Computed values

| Crystal | Space group | Method | Remark | Average volume per atom [Å^3/atom] | experiment |
|---|---|---|---|---|---|
| Ni4ZnO5 | Immm, orthorhombic | PET-OMat-S (machine-learned potential) | not the ground state | 10 | - |
| NaAuSe2 | P21/c, monoclinic | PET-OMAD-S (machine-learned potential) | - | 24 | volume = 23.74 Å³/atom (diffraction) |
| In3GaTe2Se2 | Pm | r²SCAN+D3(BJ) | - | 32 | - |
| Hf2RuZn | P4/mmm, tetragonal | r²SCAN+SOC | - | 17 | - |
| La3LuO4Bi4S8 | I4mm, tetragonal | r²SCAN+D3(BJ) | - | 22 | - |
| YTiCu5Pd | Pmm2, orthorhombic | HSE06 | - | 15 | - |
| Y4In2O | P21/m, monoclinic | SevenNet-l3i5 (machine-learned potential) | - | 27 | - |
| Sc2ZrCo3 | P4/mmm | PBEsol | - | 15 | - |
| Sc5Ru4In | P4/mmm, tetragonal | r²SCAN+SOC | - | 18 | - |
| BaAu3Si | P4/nmm | SOGGA | - | 22 | - |
| Ca4AuSnN2 | Amm2, orthorhombic | MACE-MPA-0 (machine-learned potential) | - | 21 | - |
| LiNiH3 | R-3m, rhombohedral | SevenNet-0 (machine-learned potential) | - | 7 | - |
| YRu4As6P6 | R-3, rhombohedral | r2SCAN | - | 17 | - |
| RaPtCl6 | R-3m, rhombohedral | r2SCAN | - | 27 | - |
| beta′-TiCu4 | - | PBEsol | - | 12 | - |
| Pd4Pt4Sn | I4/mmm | SevenNet-l3i5 (machine-learned potential) | - | 16 | - |